{"compound": "CaNi2Cd", "space_group": "R-3m, no. 166", "system": "lattice parameters set to BaNi2Cd values", "method": "MACE-MPA-0 (machine-learned potential)", "remark": "without LO-TO splitting", "highest zone-center phonon [cm-1]": 199}
{"compound": "ScY3Ga2N6", "space_group": "P3m1, no. 156", "system": "lattice parameters set to ScIn3Ga2N6 values", "method": "DFT-HSE06", "remark": "without LO-TO splitting", "highest zone-center phonon [cm-1]": 782}
{"compound": "CsAgCdTe2", "space_group": "I-4m2, no. 119", "method": "PET-OMat-S+D3(BJ) (machine-learned potential)", "remark": "without LO-TO splitting", "highest zone-center phonon [cm-1]": 140}
{"compound": "TaZr2Mo5", "space_group": "I4/mmm", "method": "HISS", "remark": "without LO-TO splitting", "highest zone-center phonon [cm-1]": 254}
{"compound": "Ta2ZnC", "space_group": "R3m, no. 160", "method": "DFT-PBEsol", "remark": "without LO-TO splitting", "highest zone-center phonon [cm-1]": 699}
{"compound": "InSb", "space_group": "I4/m, no. 87", "method": "MACE-MPA-0 (machine-learned potential)", "remark": "without LO-TO splitting", "highest zone-center phonon [cm-1]": 102, "observed": "InSb (zinc blende, F-43m): highest zone-centre phonon 180 cm⁻¹ (Raman spectroscopy)"}
{"compound": "TiGe2O6", "space_group": "P-31m, no. 162", "method": "DFT (LDA)", "remark": "without LO-TO splitting", "highest zone-center phonon [cm-1]": 772}
{"compound": "double perovskite La2FeCoO6", "space_group": "R-3, no. 148", "method": "DFT-HSE06", "remark": "without LO-TO splitting", "highest zone-center phonon [cm-1]": 713}
{"compound": "BaLaMnO4", "space_group": "I4mm, no. 107", "method": "DFT-r2SCAN", "remark": "without LO-TO splitting", "highest zone-center phonon [cm-1]": 564}
{"compound": "Mg6HgS6Se", "space_group": "R3m, no. 160", "method": "DFT-r2SCAN", "remark": "without LO-TO splitting", "highest zone-center phonon [cm-1]": 415}
{"compound": "Nb6Pt3CuNi2", "space_group": "C2/m, no. 12", "system": "at 10 gigapascals", "method": "PET-OMAD-S (machine-learned potential)", "remark": "without LO-TO splitting", "highest zone-center phonon [cm-1]": 281}
{"compound": "Hf2GaC", "space_group": "R3m, no. 160", "method": "DFT-PBEsol", "remark": "without LO-TO splitting", "highest zone-center phonon [cm-1]": 616}
{"compound": "Al3P2As", "space_group": "I-4m2, no. 119", "method": "DFT-r2SCAN", "remark": "without LO-TO splitting", "highest zone-center phonon [cm-1]": 449}
{"compound": "CaPdNiP2", "space_group": "I-4m2, no. 119", "method": "PET-OMat-S (machine-learned potential)", "remark": "without LO-TO splitting", "highest zone-center phonon [cm-1]": 380}
{"compound": "Li6S2Se", "space_group": "I4/mmm, no. 139", "method": "DFT-r2SCAN", "remark": "without LO-TO splitting", "highest zone-center phonon [cm-1]": 484}
{"compound": "SrMgSb", "space_group": "I4/mmm, no. 139", "system": "at 8 gigapascals", "method": "PBEsol+D3", "remark": "without LO-TO splitting", "highest zone-center phonon [cm-1]": 278}